Simulation summary

DFT (PBEsol) run on Cd4Hg4S7Se (Pm), +0.5% biaxial strain in the (001) plane finished: volume = 25.7 Å³ per atom
MACE-MPA-0 (machine-learned potential) run on TiVO4 (I-4m2), -1.2% uniaxial deformation along [001] finished: volume = 11.6 Å³ per atom
PET-OMat-S (machine-learned potential) run on ZrSiTe (P4/nmm) finished: volume = 23.4 Å³ per atom; vs experiment: volume 21.58 Å³/atom (diffraction)
DFT (PBEsol) run on Ti3MoN2 (Imm2), +3% uniaxial deformation along [001] finished: volume = 12.4 Å³ per atom
DFT (PBE) run on ZrMoN2 (P-6m2), +2% (0001) biaxial strain finished: volume = 11.6 Å³ per atom
PET-OMAD-S (machine-learned potential) run on Pt2TaSi (Pmc21) finished: volume = 15.3 Å³ per atom
DFT (PBEsol) run on GeIn2S2Te2 (I-4m2) finished: volume = 25.9 Å³ per atom
DFT (PBEsol) run on GaAlAsSb (P3m1), +1% (0001) biaxial strain finished: volume = 26.1 Å³ per atom
DFT (PBE) run on Au2AgAl (P-6m2), at 0.5 GPa finished: volume = 20.0 Å³ per atom
PBE+D3(BJ) run on Al2PN (R3m) finished: volume = 14.9 Å³ per atom
PBE+D3(BJ) run on TaReS2Se2 (P3m1) finished: volume = 19.1 Å³ per atom
rigid-ion Morse (force field) run on B4 MgO, -3% (11-20) biaxial strain finished: volume = 11.8 Å³ per atom; vs experiment: unstrained MgO (Fm-3m): volume 9.35 Å³/atom (300 K, diffraction)